{"compound": "Ta3Nb3Si2", "space_group": "R32", "method": "PBEsol", "unit-cell edge length a [Å]": 7.166, "lattice constant c [Å]": 8.775, "ρ_calc [g/cm³]": 11.21, "average nearest-neighbor distance ⟨dNN⟩ [Å]": 2.608}
{"compound": "Ga4PAs3", "space_group": "Pm", "system": "at 1 gigapascals", "method": "PBEsol", "unit-cell edge length a [Å]": 6.481, "b-axis lattice constant [Å]": 3.933, "lattice constant c [Å]": 6.807, "ρ_calc [g/cm³]": 5.117, "average nearest-neighbor distance ⟨dNN⟩ [Å]": 2.393, "smallest first-neighbour distance of arsenic [Å]": 2.419}
{"compound": "Co6ZrSiGe5", "space_group": "P6mm", "system": "(0001) plane strained biaxially by -1.5%", "method": "PBEsol", "unit-cell edge length a [Å]": 4.889, "lattice constant c [Å]": 7.735, "ρ_calc [g/cm³]": 8.669, "average nearest-neighbor distance ⟨dNN⟩ [Å]": 2.418, "smallest first-neighbour distance of germanium [Å]": 2.386, "largest Ge–ligand distance in the first coordination shell [Å]": 2.658}
{"compound": "BaPbSn2O6", "space_group": "Amm2", "system": "(001) plane strained biaxially by -1.6%", "method": "PBE", "unit-cell edge length a [Å]": 8.180, "b-axis lattice constant [Å]": 5.785, "lattice constant c [Å]": 5.981, "ρ_calc [g/cm³]": 7.954, "average nearest-neighbor distance ⟨dNN⟩ [Å]": 2.174, "smallest first-neighbour distance of lead [Å]": 2.455}
{"compound": "defect chalcopyrite ZnAl2Se4", "system": "-2% [001] uniaxial strain", "measured": "unstrained ZnAl2Se4 (I-4): a = 5.556, c = 10.889 Å (X-ray diffraction), density 4.37 g/cm³ (direct experimental density, not x-ray)", "method": "PBE", "unit-cell edge length a [Å]": 5.668, "lattice constant c [Å]": 10.76, "ρ_calc [g/cm³]": 4.180, "average nearest-neighbor distance ⟨dNN⟩ [Å]": 2.430, "smallest first-neighbour distance of aluminum [Å]": 2.417, "largest Al–ligand distance in the first coordination shell [Å]": 2.426}
{"compound": "NbVN2", "space_group": "Pmm2", "system": "-0.5% [100] uniaxial strain", "method": "PBEsol", "unit-cell edge length a [Å]": 2.828, "b-axis lattice constant [Å]": 5.494, "lattice constant c [Å]": 9.821, "ρ_calc [g/cm³]": 7.481, "average nearest-neighbor distance ⟨dNN⟩ [Å]": 2.100, "smallest first-neighbour distance of niobium [Å]": 2.135}
{"compound": "NiSi3P4", "space_group": "I-42m", "system": "(110) plane strained biaxially by +0.75%", "measured": "unstrained NiSi3P4 (I-42m): a = 5.16, c = 10.35 Å (diffraction)", "method": "PBEsol", "unit-cell edge length a [Å]": 5.170, "lattice constant c [Å]": 10.43, "ρ_calc [g/cm³]": 3.179, "average nearest-neighbor distance ⟨dNN⟩ [Å]": 2.196, "smallest first-neighbour distance of phosphorus [Å]": 2.148, "largest P–ligand distance in the first coordination shell [Å]": 2.292}
{"compound": "EuCu2P4", "space_group": "Fddd", "method": "PBE+U", "unit-cell edge length a [Å]": 5.361, "b-axis lattice constant [Å]": 9.803, "lattice constant c [Å]": 19.51}